Simulation summary

In experiments on ScPO4 (I41/amd), the optical gap is 7.5 eV (powder, exciton peak in VUV luminescence excitation spectrum). Calculations on zircon-type ScPO$_{4}$ in I4$_{1}$/amd with HSE06+D3 yield a theoretical energy band gap of 6.81 eV.

Calculations on the (201) Cs$_{2}$Te$_{3}$ surface in Pnma with DFT-r2SCAN yield a surface energy σ of 0.13 J/m².

Calculations on Zr$_{5}$Pb$_{3}$O in P6$_{3}$/mcm with DFT-r2SCAN yield a theoretical energy band gap of 0.00 eV.

With r2SCAN, for the best-conducting or the mean polarisation, we obtain for Th$_{5}$Cu$_{6}$ in Cmmm a lowest plasmon energy (best-conducting or mean polarization) of 13.66 eV.